{"formula": "Ta3CrC4", "sg": "R-3m, rhombohedral", "xc": "r2SCAN meta-GGA", "cell volume per atom [Å3/atom]": 10.7}
{"formula": "FeNi3", "sg": "Cmmm", "xc": "r2SCAN meta-GGA", "cell volume per atom [Å3/atom]": 10.9, "observed": "FeNi3 (Pm-3m): volume = 11.14 Å³/atom (diffraction)"}
{"formula": "CuMo2O6", "sg": "P-1, triclinic", "xc": "r²SCAN+U", "cell volume per atom [Å3/atom]": 14.0}
{"formula": "Ir2Ga", "sg": "Pnma, orthorhombic", "xc": "r2SCAN meta-GGA", "cell volume per atom [Å3/atom]": 14.1}
{"formula": "CsZr2N3", "sg": "I4/mmm, tetragonal", "xc": "HSEsol", "cell volume per atom [Å3/atom]": 16.0}
{"formula": "Cs3Cu3Sb2O8", "sg": "R-3m, rhombohedral", "xc": "r2SCAN meta-GGA", "cell volume per atom [Å3/atom]": 21.3}
{"formula": "SrNd2Ga2O7", "sg": "Cc, monoclinic", "xc": "r2SCAN meta-GGA", "cell volume per atom [Å3/atom]": 12.5}
{"formula": "Y6Nb3C8", "sg": "P-31m", "xc": "r2SCAN meta-GGA", "cell volume per atom [Å3/atom]": 15.0}
{"formula": "MnIn30HfO48", "sg": "R-3, rhombohedral", "xc": "r2SCAN meta-GGA", "cell volume per atom [Å3/atom]": 13.1}
{"formula": "ZrGe8Si3Se24", "sg": "C2", "xc": "r²SCAN+rVV10", "cell volume per atom [Å3/atom]": 27.1}
{"formula": "Si3O6S", "sg": "P1, triclinic", "xc": "r2SCAN meta-GGA", "cell volume per atom [Å3/atom]": 15.5}
{"formula": "Na2Ca3(O2)4", "sg": "C2/c, monoclinic", "xc": "HSE06 hybrid DFT", "cell volume per atom [Å3/atom]": 12.6}
{"formula": "Ba3MnO4", "sg": "P-421c", "xc": "r²SCAN+U", "cell volume per atom [Å3/atom]": 19.7}
{"formula": "IrPd2Al2Sb", "sg": "P4/nmm, tetragonal", "xc": "DFT (PBEsol)", "cell volume per atom [Å3/atom]": 16.3}
{"formula": "Ir2Ga2Sn", "sg": "P-4c2, tetragonal", "xc": "r2SCAN meta-GGA", "cell volume per atom [Å3/atom]": 17.1}
{"formula": "Hf2MoAl3", "sg": "R-3m, rhombohedral", "xc": "r2SCAN meta-GGA", "cell volume per atom [Å3/atom]": 17.4}
{"formula": "CsHf8Zr4N16", "sg": "R-3m, rhombohedral", "xc": "r2SCAN meta-GGA", "cell volume per atom [Å3/atom]": 16.4}
{"formula": "Y4PoTe5", "sg": "Pmc21", "xc": "r²SCAN+rVV10", "cell volume per atom [Å3/atom]": 30.5}
{"formula": "Pd3Pb3Bi4", "sg": "I4/m, tetragonal", "xc": "r²SCAN+rVV10", "cell volume per atom [Å3/atom]": 25.8}
{"formula": "K2BaO2", "sg": "P-3m1, trigonal", "xc": "DFT-LDA", "cell volume per atom [Å3/atom]": 19.6}
{"formula": "Mn7Pt2I14", "sg": "P-3, trigonal", "xc": "r²SCAN+U+rVV10", "cell volume per atom [Å3/atom]": 32.6}
{"formula": "Cd6Zn(SH)S6Cl", "sg": "Pmn21", "xc": "r2SCAN meta-GGA", "cell volume per atom [Å3/atom]": 24.0}
{"formula": "Na2Mo4O13", "sg": "P-1, triclinic", "xc": "r2SCAN meta-GGA", "cell volume per atom [Å3/atom]": 13.8}
{"formula": "GeSi4Br2", "sg": "P-3m1, trigonal", "xc": "r²SCAN+D4", "cell volume per atom [Å3/atom]": 24.3}
{"formula": "Sr-åkermanite (Sr2MgSi2O7)", "sg": "P-421m", "xc": "r2SCAN meta-GGA", "cell volume per atom [Å3/atom]": 13.8, "observed": "volume = 13.81 Å³/atom (293 K, diffraction)"}
{"formula": "Na26Li2Mg24RhBi25", "sg": "P4, tetragonal", "xc": "r²SCAN+rVV10", "cell volume per atom [Å3/atom]": 28.0}
{"formula": "TiWC", "sg": "P4/nmm, tetragonal", "xc": "r2SCAN meta-GGA", "cell volume per atom [Å3/atom]": 12.6}
{"formula": "LaYB2O6", "sg": "P-1", "xc": "r2SCAN meta-GGA", "cell volume per atom [Å3/atom]": 11.7}
{"formula": "Mn3Al2Si4", "sg": "C222", "xc": "r2SCAN meta-GGA", "cell volume per atom [Å3/atom]": 11.9}
{"formula": "NiCu2N", "sg": "P4/mmm, tetragonal", "xc": "r2SCAN meta-GGA", "cell volume per atom [Å3/atom]": 13.2}
{"formula": "Sc2Zr2Mn3Fe3Ru2", "sg": "P-6m2, hexagonal", "xc": "r2SCAN meta-GGA", "cell volume per atom [Å3/atom]": 15.7}
{"formula": "NaLiMgSiTe4", "sg": "I-4, tetragonal", "xc": "HSE06 hybrid DFT", "cell volume per atom [Å3/atom]": 32.2}